First-principles data

SrCuO2 [Cmcm] was studied in vdW-DF-cx, where its formation energy equals -1.84 eV/atom.

PbInBSe4 [I-4] was studied in HSE06, where its computed least direct gap equals 2.30 eV.

Zr4Nb5MoAl2 [Amm2] was studied in r2SCAN, where its volume equals 19.3 Å³/atom.

Within r2SCAN, Ti6CO2 [P-31m] is found to have a plasma energy in r2SCAN of 2.92 eV, a resistivity at 300 K of a square wire 8 nm wide in r2SCAN of 129.6 μΩ cm, a phonon-limited resistivity at 77 K by Ziman's formula in r2SCAN of 13.22 μΩ cm, a rise of the phonon-limited resistivity with temperature at 300 K in r2SCAN of 0.40 % per K, a Drude lifetime of the electrons at 300 K in r2SCAN of 4.8 fs and a ratio of the highest to the lowest resistivity by direction of 1.06.

Ta2NiH2 [I4/mmm] was studied in r2SCAN, where its highest vibration at Γ, without the longitudinal shift equals 1375 cm⁻¹, its lowest optical vibration equals 98 cm⁻¹ and its frequency of H in step with its own copies equals 1262 cm⁻¹.

Within r2SCAN, Rh2H3 [R3m] is found to have a volume of 7.6 Å³/atom.

Within r2SCAN, Pd2Cu3Zn4In [R-3m] is found to have a density of 9.29 g/cm³, a cohesive energy of 3.06 eV/atom and a states at Fermi level of 0.286 per eV per atom.

chalcopyrite silver aluminum disulfide was studied in GW (G0W0@r2SCAN), where its computed band gap equals 3.44 eV. When it is measured, the band gap is 3.13 eV (chalcopyrite).

Within DD-r2SCANH with spin-orbit coupling, Rb2NaAs [Cmcm] is found to have an excess of the least direct gap over the band gap by DD-r2SCANH of 0.05 eV.

Within r2SCAN+rVV10, Rb4Hg3Sn3F18 [C2/m] is found to have a formation energy of -2.64 eV/atom.

Within r2SCAN+rVV10, MoTcTe2 [Pm] is found to have a spin polarisation of the current, negative for the minority spin of 0.0 %, a root-mean-square Fermi velocity of 2.34 10⁵ m/s, a lowest plasma frequency of any direction of 0.27 eV, a resistivity times mean free path of 57.9 10⁻¹⁶ Ω m², a resistivity times mean free path, along the best axis of 23.2 10⁻¹⁶ Ω m² and a resistivity times mean free path, along the worst axis of 715.7 10⁻¹⁶ Ω m².

BaGa2I4 [I4/mmm] was studied in r2SCAN+rVV10, where its volume equals 42.0 Å³/atom.

Within r2SCAN with independent particles and HSE06's gap, where absorption reaches 1 per μm, Ba3Hf2O7 [I4/mmm] (remark: by direct transitions alone, 0.16 eV above the indirect gap) is found to have a photon energy at which absorption reaches 1 per μm of 5.34 eV.

Rb2Sr2Zn2Te7 [C2/m] was studied in r2SCAN+rVV10, where its net magnetic moment equals 0.00 μB/atom.

Be(N3)Cl [Pnna] was studied in r2SCAN+rVV10, where its static dielectric constant equals 4.0.

Within r2SCAN+rVV10, calcite-type indium orthoborate is found to have a density of 5.54 g/cm³, an energy above competing phases of -93 meV/atom and a cohesive energy of 5.84 eV/atom.

Within DD-r2SCANH with spin-orbit coupling, TlF (thallous fluoride) [Fm-3m] is found to have an excess of the least direct gap over the band gap by DD-r2SCANH of 0.00 eV.

UTiNb2O10 [Fddd] was studied in r2SCAN, where its volume equals 13.6 Å³/atom. Experimentally, it has a volume of 13.14 Å³/atom (diffraction).

Ti2HgC [P63/mmc] was studied in r2SCAN, where its computed band gap equals 0.00 eV.

BaCaSi2O6 [P4/mmm] was studied in r2SCAN, where its volume equals 10.0 Å³/atom.

Within r2SCAN, CeThO4 [P4/mmm] is found to have a net magnetic moment of 0.00 μB/atom.

Within r2SCAN, TiTaC2 [R-3m] is found to have a net magnetic moment of 0.00 μB/atom.

Within r2SCAN+rVV10, KAu4In4 [P42/nmc] is found to have a formation energy of -0.30 eV/atom.

Within PBEsol, CaInSn2 [P4/mmm] is found to have a formation energy of -0.42 eV/atom.